Task: estimate the EAM (force field) result for Co9Pt2Pd in P4/mmm.
Answer: K_0 188 GPa

Q: What does r2SCAN give for a 2D form of InSbSe2Te (lattice parameters set to BiSbSe2Te values) (remark: doubtful)?
A: The IP is 5.95 eV.

Q: What does EAM (force field) give for CoNiCuAl3 in P3m1?
A: The minimum optical phonon frequency ω_min at the Γ point (imaginary modes negative) is 91.38 1/cm.

Q: What does LDA give for tetragonal ordered CdS0.5Se0.5 in P4/nmm, tetragonal (remark: doubtful)?
A: The density of states within about 0.2 eV of the Fermi energy is 0.123 states/eV per atom.

Q: What does PBEsol give for Co3GeSi2 in Cmmm (+2% biaxial strain in the (010) plane, other dimensions held)?
A: The total magnetic moment per atom is 0.30 Bohr magnetons per atom.

Task: estimate the HSE06@PBE result for rhombohedral In3Ga3WO12 in R3, rhombohedral (+2% biaxial strain in (0001), no Poisson relaxation).
Answer: calculated lowest direct bandgap 3.275 eV

Q: What does r2SCAN give for hexagonal YCo4Si in P-6m2, hexagonal?
A: The total magnetic moment per atom is 0.91 Bohr magnetons per atom.
Experiment gives YCo4Si (alloy, P6/mmm) a saturation moment per atom of 0.4491 μB (5 K, SQUID saturation magnetisation).

Task: estimate the PBE result for LuScTa2Se8 in Cm (+3% biaxial strain in the (010) plane).
Answer: unit-cell edge length a 19.88 Å, unit cell dimension b 4.931 Å, lattice parameter c 7.059 Å, theoretical density 5.834 g/cm³, mean NN distance 2.529 Å and min. Se–1NN distance 2.338 Å

Q: What does LDA (VWN) give for L10 PtFe in P4/mmm, tetragonal?
A: The density of states within about 0.4 eV of the Fermi energy is 1.264 states/eV per atom and the max. atomic spin moment m_s is 2.838 μB.
In the lab, it shows an ordered moment of 2.8 μB (for Fe, by neutron diffraction, on a bulk sample).

Task: estimate the CHGNet 0.3.0 (machine-learned potential) result for AgSbSn2O6 in R3.
Answer: polycrystalline shear modulus in the Voigt-Reuss-Hill approximation 24.87 GPa, Young's modulus E in the Hill approximation 67.29 GPa, elastic modulus C11 122.5 GPa, elastic modulus C12 67.83 GPa, elastic modulus C13 52.73 GPa and elastic modulus C33 101.9 GPa

Task: estimate the LDA result for monoclinic ordered ZnSn0.5Ge0.5N2 in Pc, monoclinic (uniaxial strain ∥ [001]: +0.75%) (remark: doubtful: the differences between the cells may be largely numerical noise or rounding).
Answer: hole conductivity effective mass (directional harmonic mean) 0.299 m0

Q: What does PBEsol give for HfTa2TiSi4 in Pmmm?
A: The density of states within about 0.2 eV of the Fermi energy is 0.482 states/eV per atom.

Task: estimate the GFN1-xTB (tight binding) result for trigonal ordered Ge1.5Si0.5C in P3m1, trigonal (P = 0.5 GPa).
Answer: V/N 16.2 Å3/atom

Task: estimate the r2SCAN result for MgAg2Al in Fm-3m.
Answer: E_f -0.17 eV atom⁻¹

Task: estimate the PBEsol result for orthorhombic NaNO2 in Imm2, orthorhombic (uniaxial strain ∥ [001]: +1.6%).
Answer: V/N 13.4 Å3/atom
As measured, unstrained NaNO2 (Imm2) has a volume of 13.83 Å³/atom (diffraction).

Task: estimate the PBE0@PBE result for wurtzite GaAs in P63mc, hexagonal.
Answer: calculated lowest direct bandgap 1.464 eV
Experiment gives GaAs (zincblende, F-43m) a band gap of 1.4 eV.